Simulation summary

GGA-PBE predicts that AgAl in #187 (+2% (0001) biaxial strain, out-of-plane dimension fixed) has a theoretical band-gap energy of 0.00 eV.
SCAN gives GaSb in R-3m (at 2 GPa) a theoretical band-gap energy of 0.00 eV. As measured, GaSb (zincblende, F-43m) at ambient pressure has a band gap of 0.7 eV (300 K).
HSE gives SiGe₇ in #38 a theoretical band-gap energy of 0.70 eV.
HSE06@PBE gives Li₂Pd₄BiAsO₈ in #99 a theoretical band-gap energy of 1.74 eV.
GGA-PBE gives TiCd in P4/nmm (on the lattice of TiAg) a theoretical band-gap energy of 0.00 eV.
HSE06@PBE gives MgCd₃Zn₂S₆ in #156 (under biaxial strain of -1% in the (0001) plane) a theoretical band-gap energy of 2.39 eV.
GGA-PBE gives GeSi₂N₄ in #6 (under biaxial strain of +1.2% in the (100) plane) a theoretical band-gap energy of 3.32 eV.
PBE+D3 gives Al₃As₂Sb in #156 (uniaxial strain ε = +0.75% along [0001]) a theoretical band-gap energy of 0.69 eV.